With HSE06 hybrid DFT, we obtain for YWN3 in Cmcm a calculated smallest valence-to-conduction band gap at the same k-point of 2.572 eV. With HSE06 hybrid DFT, we obtain for a (100) thin film of BaCdBiF (film thickness ~9 Å, plane indexed on the ordered lattice, As replacing the outermost Bi atoms) a calculated smallest valence-to-conduction band gap at the same k-point of 1.030 eV. Calculations on Cs2OsO2F4 in C2/m with DFT (PBEsol) yield a calculated smallest valence-to-conduction band gap at the same k-point of 1.180 eV. Calculations on the CdZn3S3Te (010) surface in Cm (9.9 Å thick film) with r2SCAN meta-GGA yield a calculated smallest valence-to-conduction band gap at the same k-point of 2.172 eV. With HSE06@PBE, we obtain for the InAlPAs (100) surface in Pmn2_1 (8.2 Å thick film) a calculated smallest valence-to-conduction band gap at the same k-point of 2.103 eV. Calculations on the In2NAs (110) surface in Pmc2_1 (13.5 Å thick film) with BEEF-vdW yield a calculated smallest valence-to-conduction band gap at the same k-point of 0.441 eV. Calculations on InGaSe3 in P2_1/m with HSE12 yield a calculated smallest valence-to-conduction band gap at the same k-point of 1.695 eV. Calculations on UO3 in P2_12_12_1 with HSE06 hybrid DFT yield a calculated smallest valence-to-conduction band gap at the same k-point of 4.080 eV. In experiments on UO3 (P21), the band gap is 2.17 eV (experimental value quoted from Idriss).